InSn (space group Cmme), at 0.5 GPa
functional: r²SCAN
volume: 26.7 Å³ per atom

Zn3S2Se (space group Cc), uniaxial strain ε = -2.4% along [100]
functional: Stillinger-Weber (force field)
volume: 20.8 Å³ per atom

Ta2W3CN4 (space group P-6m2)
functional: r²SCAN
volume: 10.6 Å³ per atom

Ca2TiRuO6 (space group I4/m)
functional: GGA-PBE
volume: 11.6 Å³ per atom

ordered Al0.5Ga0.5As (space group Cc)
functional: PET-MAD-S 1.6 (machine-learned potential)
volume: 22.9 Å³ per atom

Au2GeS3 (space group Cc)
functional: GGA-PBEsol
volume: 21.5 Å³ per atom

ordered In0.25Ga0.75P (space group P3m1)
functional: r²SCAN
volume: 21.6 Å³ per atom

ordered In0.5Ga0.5Sb (space group Cm)
functional: AM05
volume: 25.3 Å³ per atom

Ti2HfCN2 (space group P3m1), +2.4% biaxial strain in the (0001) plane
functional: TPSS
volume: 10.9 Å³ per atom

Sr2CaMoO6 (space group Fm-3m), at 3 GPa
functional: GGA-PBE
volume: 14.1 Å³ per atom
measured: Sr2CaMoO6 (P21/c) at ambient pressure: volume 13.79 Å³/atom (diffraction)

Rb2CsScF6 (space group I4/m)
functional: DFT-LDA
volume: 18.6 Å³ per atom

elpasolite Cs2NaBiF6
functional: SevenNet-l3i5 (machine-learned potential)
volume: 20.2 Å³ per atom
measured: volume 19.40 Å³/atom (diffraction)

Pb2MgMoO6 (space group I4/m)
functional: GGA-PBE
volume: 12.9 Å³ per atom

Au3Cd (space group Pm-3m), at 6 GPa
functional: vdW-DF-C09
volume: 17.1 Å³ per atom
measured: Au3Cd (P4/mmm) at ambient pressure: volume 17.46 Å³/atom (diffraction)

cubic aluminum nitride (space group F-43m), -0.8% equibiaxial strain in (110)
functional: GGA-PBE
volume: 10.5 Å³ per atom
measured: unstrained AlN (P63mc): volume 10.43 Å³/atom (diffraction)

Pb2BiTaO6 (space group Fm-3m)
functional: GGA-PBE
volume: 15.9 Å³ per atom

ordered PbCdS1.75Se0.25 (space group Cm), uniaxial strain ε = -1.2% along [001]
functional: GGA-PBEsol
volume: 28.1 Å³ per atom

In2AlNSb2 (space group I-4m2), -3% equibiaxial strain in (001)
functional: LAK
volume: 26.3 Å³ per atom

Zn6GaSb (space group P-6m2)
functional: GGA-PBE
volume: 18.2 Å³ per atom

ordered In0.75Al0.25P0.5As0.5 (space group C2)
functional: r²SCAN
volume: 25.5 Å³ per atom

ordered Mg0.5Zn0.5O (space group P-4m2), -0.5% equibiaxial strain in (001)
functional: rigid-ion Morse (force field)
volume: 11.9 Å³ per atom

AgCu3Ni2Sn2 (space group Amm2)
functional: GGA-PBE
volume: 14.8 Å³ per atom

ordered Mg0.25Zn0.75O (space group Amm2)
functional: GGA-PBEsol
volume: 12.4 Å³ per atom

cristobalite-type boron phosphate
functional: r²SCAN
volume: 10.5 Å³ per atom
measured: volume 10.38 Å³/atom (diffraction)

rock-salt LaAs (space group Fm-3m)
functional: PBE+D4
volume: 29.0 Å³ per atom
measured: volume 29.09 Å³/atom (diffraction)

Hg2Zn2SeTe3 (space group Pm), -2% biaxial strain in the (001) plane
functional: Stillinger-Weber (force field)
volume: 28.8 Å³ per atom

cuprous oxide (Cu2O) (space group Pn-3m), +0.75% equibiaxial strain in (001)
functional: GGA-PBEsol
volume: 12.7 Å³ per atom
measured: unstrained Cu2O (Pn-3m): volume 12.97 Å³/atom (diffraction)

ordered Hf0.25Ti0.75O2 (space group C2/m), +2% equibiaxial strain in (100)
functional: GFN1-xTB (tight binding)
volume: 9.9 Å³ per atom

Ta3NbS10 (space group Cm)
functional: GGA-PBEsol
volume: 23.9 Å³ per atom

In6P3As2Sb (space group P3m1)
functional: GGA-PBEsol
volume: 27.8 Å³ per atom

Ga3AlO6 (space group Cm), -2% uniaxial strain along [010]
functional: GGA-PBEsol
volume: 10.1 Å³ per atom

ordered ZnS0.6Se0.4 (space group R3m)
functional: Stillinger-Weber (force field)
volume: 21.1 Å³ per atom